When AlNiCoRe (space group P4mm) (on the lattice of FeCoNiAl) is calculated with PBEsol, the computed energy gap is 0.00 eV.
We ran HSE06@PBE on beta-mercury(I) molybdate (+2.4% uniaxial strain along [001], other dimensions held) and found that its computed energy gap is 2.95 eV.
We ran r²SCAN+rVV10 on CdZnGeSiO6 (space group R3) (+1% uniaxial strain along [0001]) and found that its computed energy gap is 3.08 eV.
We ran PBE on VTi2CN2 (space group C2/m) (Immm order) and found that its computed energy gap is 0.00 eV.
We ran GFN1-xTB (tight binding) on gamma-cuprous iodide (space group F-43m) (-1% biaxial strain in the (111) plane) and found that its computed energy gap is 2.68 eV. In the lab, unstrained CuI (F-43m) shows a band gap of 2.95 eV (298 K).
We ran HSE06@PBE on double perovskite AlSr2SbO6 (+2.25% uniaxial strain along [110], other dimensions held) and found that its computed energy gap is 3.35 eV.
We ran HSE06@PBE on HfAl2PbO6 (space group R32) (on the lattice of BaAl2HfO6) and found that its computed energy gap is 3.76 eV.
We ran r²SCAN on HfWSiC (space group Pmmm) and found that its computed energy gap is 0.00 eV.
When Ge5Si11 (space group Pm) is calculated with PBE+rVV10L, the computed energy gap is 0.39 eV.
When β-GaAlO3 is calculated with HSE06@PBE, the computed energy gap is 5.17 eV. When GaAlO3 (alloy, R-3c) is measured, the band gap is 6.45 eV (film, XPS energy-loss onset).
We ran PW91 on strontium dihydride (SrH2) (space group Fm-3m) and found that its computed energy gap is 0.85 eV.
We ran PBE0 on alpha-cesium lead tribromide (-1.6% uniaxial strain along [111]) and found that its computed energy gap is 2.93 eV.
We ran PBE on GaScY2N4 (space group R3m) and found that its computed energy gap is 0.58 eV.
We ran PBE on Al3Ag3N2F6 (space group P-4m2) (at 8 GPa) and found that its computed energy gap is 0.00 eV.
We ran HSE03 on GeTiO4 (space group Cmmm) (on the lattice of GeSiO4) and found that its computed energy gap is 2.87 eV.
When AlSc5N6 (space group C2/m) (-0.5% uniaxial strain along [100]) is calculated with PBE, the computed energy gap is 0.20 eV.